First-principles data

We ran transition-state theory on rev-vdW-DF2//r2SCAN+rVV10 (no better than guessing on published processes) on the initial uptake of HfCl4 after the inhibitor aniline (100 Pa; a layer with a one-molecule gap in each cell wherever it stays) on bare Cu(100) versus amorphous SiO2 with 4.1 OH per nm² (precursor at 10 Pa) (remark: this method missed its lab check on sticking probabilities; first steps on ideal surfaces, not a film's selectivity; one patch of a glass that a learned potential made; the limits are for a further step that takes 1 s or no time; the slab has a lower form; this approach missed its lab check on selectivity; uptake on Cu(100) may be too high) and found that its lower estimate of log10 of the relative uptake rate, Cu(100) vs. SiO2, at T = 250 °C is -7.9, its lower estimate of log10 of the relative uptake rate, Cu(100) vs. SiO2, at T = 350 °C is -8.5, its upper bound on log10 of the uptake-rate ratio, Cu(100) to SiO2, at 250 °C is 0.4 and its upper bound on log10 of the uptake-rate ratio, Cu(100) to SiO2, at 350 °C is 1.0.
We ran DFT-HSE06 on Rh at an interstitial site (Rh_i) in diamond cubic Si (Fd-3m) (charge 0, spin 1/2, about C2v symmetry, nucleus: Si with 4 Si at 2.36 to 2.39 Å and 1 Rh at 2.73 Å, 2.73 Å from the atom with the most spin, mean of 4 alike) (remark: sensitive to the k-mesh; rough, as it's sensitive to the k-mesh; the isotropic part lacks core polarization) and found that its ²⁹Si isotropic hyperfine coupling constant is -10.9 MHz and its silicon-29 dipolar hyperfine coupling constant (A∥ − A_iso)/2 is -2.28 MHz.
When F_O in amorphous In-Ga-Zn-O (In:Ga:Zn = 2:1:1) (O site, d(O–Ga) = 1.83, 1.84 Å and d(O–Zn) = 2.03 Å in the pristine structure, EF = E_CBM, chemical potentials from ½F2 and ½O2) is calculated with DFT-r2SCAN (remark: a learned potential made the glass; not checked against measurements; one site in one model; includes a lasting rearrangement of the glass), the defect formation energy, q = -1 is 0.78 eV.
When the aqueous cleavage of the Ga-O bond of Ga(OH)2(H2O)-OZn(OH)(H2O)2 (a cluster model of an oxide of In, Ga, Zn or Sn, such as IGZO or ITO) by water (microsolvated by 3 additional waters, hydrolysis in pure water) is calculated with ωB97M-V/C-PCM//B3LYP-D4 (remark: this method missed its lab check; includes the metal's uptake of water; the metal may hold too few waters; forms with a further bridge, which can be much lower, were left out), the Gibbs free energy of the reactant complex relative to the separated reactants at 25 °C is -11.7 kJ mol⁻¹, the ΔG(separated reactants → TS) at 25 °C for Ga–O rupture is 42.0 kJ mol⁻¹ and the ΔGPC relative to isolated reactants (T = 25 °C) is -2.2 kJ mol⁻¹.
When a Mg atom occupying a Ga lattice site (Mg_Ga) in ZB GaAs (atoms exchanged with reservoirs of the pure elements) is calculated with rev-vdW-DF2 with HSE06 band edges (remark: not checked against measurements), the formation energy with the Fermi level at midgap is 0.03 eV and the thermodynamically stable charge state at EF = E_VBM + Eg/2 is -1 e.
We ran DFT-r2SCAN on Sc3GaC (Pm-3m) and found that its lattice parameter a is 4.467 Å. In experiments on it, a = 4.47 Å (powder).
We ran ωB97X-D3(BJ) on gaseous GeH(OMe) (name: hydrido(methoxo)germanium) and found that its Hirshfeld charge on Ge is 0.30 e, its Hirshfeld charge of the monatomic H ligand on the Ge center is -0.12 e and its sum of Hirshfeld atomic charges over the OCH3 ligand is -0.19 e.
We ran r2SCAN+rVV10 on the reaction [C5H7O2]* + Mo(cht)(CO)3 → [C5H7O2]Mo(cht)(CO)2* + CO (Mo(cht)(CO)3 = tricarbonyl(cycloheptatriene)molybdenum) at a full inhibitor layer of acetylacetone (enol) (bound by Hacac + OH* → C5H7O2* + H2O; 3.6 per nm²), less one molecule per cell, on amorphous Al2O3 with 7.2 OH/nm² (1.11 nm² supercell) (remark: one patch of a glass that a learned potential made; the slab has a lower form) and found that its r‡(Mo–O) for the reacting atoms is 2.41 Å and its r‡(Mo–C) for the reacting atoms is 2.63 Å.
We ran HSE06+rVV10 on r2SCAN+rVV10 geometries on single rhodium adatom on suspended monolayer ZrS2 (1T polytype) without defects (remark: not checked against measurements; may not be converged) and found that its through-plane migration barrier across the sheet from the landing site is 2.56 eV.
When the reaction Si2H6* → 2 SiH3* on Si-terminated tetragonal MoSi2(112) precovered with 12.1 O per nm² (surface cell area 1.24 nm²) is calculated with RPBE//rev-vdW-DF2 (remark: not checked against measurements; the surface itself rearranges; the layer has a lower arrangement that the search missed; may include a further rebuilding of the surface), the energy of reaction with all species adsorbed separately is 0.62 eV.
When a Re atom occupying a Hf lattice site (Re_Hf) in baddeleyite-type HfO2 (spin magnetic moments of 3 and 2 μB in charge states 0 and -1, respectively) is calculated with DFT-r2SCAN (remark: the host also self-traps holes; such values missed their lab check), the emission FWHM at 0 K for hole capture in charge state -1 is 0.50 eV.
When the gas-phase dissociation MoPhCl5⁻ → MoCl5⁻ + Ph is calculated with ωB97M-V//ωB97X-D3(BJ) (remark: not checked against measurements; far from the other functionals), the fragmentation energy at 0 K is 0.85 eV.